Simulation summary

Phosphorus at the carbon position (site 4 of 6) in Ta₄NbV₃C₈ [Pmm2] (1 out of 16) was studied in GGA-PBEsol, where its density of states within about 0.4 eV of the Fermi energy equals 0.407 states/eV per atom. Within HSE, the (0 0 1) facet of CaIrIn₄ [Pmma] (22.3 Å thick film) is found to have a density of states within about 0.2 eV of the Fermi energy of 0.346 states/eV per atom. Within GGA-PBEsol, Cd6Te5Se [Cm] is found to have an electron effective mass m* of 0.05 m0. The (010) surface of Mg2LaPd [Cmcm] (10.4 Å film) was studied in r2SCAN+SOC (remark: doubtful: it includes the strain energy of another functional's geometry), where its surface energy equals 0.96 J/m². The (110) surface of VPd [Pnma] (9.8 Å film) was studied in MEAM (force field), where its surface energy equals 2.43 J/m². Within GGA-PBEsol, the (1 0 1) facet of Fe₂Co₂Pd [I4/mmm] (10.9 Å thick film) is found to have a theoretical energy gap of 0.00 eV. The (1 0 1) facet of Ba₃Lu₂O₆ [I4/mmm] (4.2 Å thick film) was studied in HSE, where its valence band maximum below the vacuum level equals 4.83 eV. A neutral lead-on-tellurium antisite (site 1 of 2) in Pb₃SSeTe [P3m1] (supercell of 36 atoms) was studied in GGA-PBEsol (remark: doubtful), where its total spin magnetic moment of the cell equals 0.500 μB and its largest atomic spin magnetic moment equals 0.125 μB. Nb₅Ge [Cmmm] was studied in GGA-PBEsol, where its lowest ω_opt(Γ) (< 0 if imaginary) equals 83.93 cm⁻¹. The (1 1 0) facet of Zr₄PdAg [P4/mmm] (9.3 Å thick film) was studied in GGA-PBEsol, where its surface energy equals 1.88 J/m². NiCl₂ [P6₃mc] was studied in LDA, where its theoretical energy gap equals 0.60 eV. Experimentally, NiCl2 (R-3m) has a band gap of 4.7 eV (single crystal, 100 K, photoconductivity). Within GGA-PBEsol, TaRh3 [R-3m] is found to have a V/N of 14.2 Å3/atom. Experiment gives TaRh3 (Pm-3m) a volume of 14.38 Å³/atom (diffraction). The (0 1 0) facet of AuNi₃Sn₃ [Cm] (10.0 Å thick film) was studied in r²SCAN, where its density of states within about 0.2 eV of the Fermi energy equals 0.603 states/eV per atom. The (1 0 0) facet of Ag₈As [I4/mmm] (13.0 Å thick film) was studied in r2SCAN+SOC (remark: doubtful: it includes the strain energy of another functional's geometry), where its surface energy equals 1.01 J/m². Within GGA-PBEsol, the (0 0 1) facet of SrMgAg [Pnma] (8.8 Å thick film) (remark: doubtful) is found to have a density of states within about 0.2 eV of the Fermi energy of 0.703 states/eV per atom. Germanium at the arsenic position in B₄PAsSb₂ [R3m] (1 out of 4) was studied in HSE, where its theoretical largest gap near E_F equals 0.909 eV and its theoretical ε(lowest unoccupied) − ε(highest occupied) equals 0.000 eV. Palladium at the nickel position in BaTiNiP₂ [I4̄m2] (1 out of 5) was studied in HSE (remark: doubtful: the k-points may have missed a band edge, or a crossing of bands), where its theoretical largest gap near E_F equals 0.461 eV and its theoretical ε(lowest unoccupied) − ε(highest occupied) equals 0.461 eV. The neutral nitrogen interstitial in TiAl₇ [P2/m] (titanium-rich, 32 atoms/cell) was studied in GGA-PBEsol, where its defect formation enthalpy ΔH_f equals -0.98 eV. Within HSE03, the (101̄1) facet of AlB2-type HfB₂ (6.4 Å thick film) is found to have a work function of 4.15 eV. In the lab, HfB2 (P6/mmm) shows a work function of 3.85 eV. Within LDA, Cd3Zn5Te8 [Pmm2] is found to have a theoretical largest gap near E_F of 0.782 eV and a theoretical ε(lowest unoccupied) − ε(highest occupied) of 0.782 eV. Within SCAN+rVV10, the neutral selenium vacancy (site 2 of 3) in Hg₃Se₂Te [Pmm2] (supercell of 24 atoms) is found to have a theoretical ε(lowest unoccupied) − ε(highest occupied) of 0.000 eV. Within GGA-PBEsol, the (010) surface of LaPdCuSn2 [P21/m] (13.4 Å film) is found to have a surface energy of 1.11 J/m². Within GGA-PBEsol, the (1 0 0) facet of YPt₂GaGe [P4/nmm] (6.2 Å thick film) is found to have a density of states within about 0.2 eV of the Fermi energy of 0.602 states/eV per atom. Within PET-OMat-S (machine-learned potential), ordered ZrIn₀.₅Al₀.₅ [I4/mmm] is found to have a formation energy per atom of -0.36 eV/atom.